LDA predicts that ScAlN2 (P3m1) (remark: doubtful: it includes the strain energy of another functional's geometry) has an energy of formation of -1.82 eV/atom.

revPBE gives PtPdSi2 (platinum palladium silicide) (Pmn21) (remark: doubtful: it includes the strain energy of another functional's geometry) an energy of formation of -0.57 eV/atom.

PBEsol gives Mn4Cu (R-3m) an energy of formation of 0.07 eV/atom.

SevenNet-0 (machine-learned potential) gives Cs3Sn2PbI9 (cesium tin lead iodide) (P-3m1) an energy of formation of -1.11 eV/atom.

PBEsol predicts that HfSc2N3 (hafnium scandium nitride) (Immm) has an energy of formation of -2.14 eV/atom.

PET-OMAD-S (machine-learned potential) gives Hf3W3C5N (P31m) an energy of formation of -0.41 eV/atom.

PBE predicts that WC-type NbN has an energy of formation of -1.18 eV/atom. As measured, NbN (phase not stated) has a formation enthalpy of -235.1 kJ/mol (298 K).

r²SCAN gives NaMgF3 (Cmcm) an energy of formation of -3.47 eV/atom. Experimentally, NaMgF3 (Pnma) has a formation enthalpy of -1716 kJ/mol (298 K).

LDA gives ZrTe2 (zirconium telluride) (P-3m1) (remark: doubtful: it includes the strain energy of another functional's geometry) an energy of formation of -0.90 eV/atom. Experimentally, ZrTe2 (P-3m1) has a formation enthalpy of -294.1 kJ/mol (powder, 298.15 K, fluorine combustion calorimetry).

PBE gives ordered W0.75Mo0.25Si2 (Immm) an energy of formation of -0.38 eV/atom.

PET-MAD-S 1.6 (machine-learned potential) gives Al2InGa3As6 (aluminum indium gallium arsenide) (P31m) an energy of formation of -0.47 eV/atom.

LDA gives GeBi2Te4 (I-4m2) an energy of formation of 0.00 eV/atom. Measurements on GeBi2Te4 (alloy, R-3m) find a formation enthalpy of -114 kJ/mol (quantitative DTA).

LDA gives ordered Ba0.5Sr0.5HfO3 (Cmmm) (remark: doubtful: it includes the strain energy of another functional's geometry) an energy of formation of -3.77 eV/atom.

PBEsol predicts that scheelite-type RbTcO4 has an energy of formation of -1.81 eV/atom.

PET-OMAD-S+D3(BJ) (machine-learned potential) gives w-AlN an energy of formation of -1.55 eV/atom. In experiments on it, the formation enthalpy is -76.5 kcal/mol, or -1.66 eV/atom (298 K).

PBE predicts that IrCoPd2As2 (iridium cobalt palladium arsenide) (Pmn21) has an energy of formation of -0.26 eV/atom.

PBEsol predicts that Ge9SnSi2 (Cm) has an energy of formation of 0.05 eV/atom.

MS2 gives fluorite-type SrF2 (remark: doubtful: it includes the strain energy of another functional's geometry) an energy of formation of -3.86 eV/atom. In experiments on it, the formation enthalpy is -1216.3 kJ/mol (298 K).

PBE gives ZrTi2N3 (zirconium titanium nitride) (Immm) an energy of formation of -1.67 eV/atom.

WC gives an isolated sheet of CoSBr (Pmmn) (thickness 1 layer) (remark: doubtful: it includes the strain energy of another functional's geometry) an energy of formation of -0.56 eV/atom.

PBEsol gives InPb4Te5 (indium lead telluride) (I4/mmm) an energy of formation of -0.34 eV/atom.

PBE gives ordered Sc0.5Al0.25In0.25N (Cm) (remark: doubtful: it includes the strain energy of another functional's geometry) an energy of formation of -1.07 eV/atom.

MACE-MPA-0+D3(BJ) (machine-learned potential) predicts that an isolated sheet of Sb2Te3 (Pnma) (thickness 1 layer) has an energy of formation of 0.05 eV/atom.

LDA predicts that a sheet of Sb2S3 (C2/m) (1 layer) (remark: doubtful: it includes the strain energy of another functional's geometry) has an energy of formation of -0.30 eV/atom.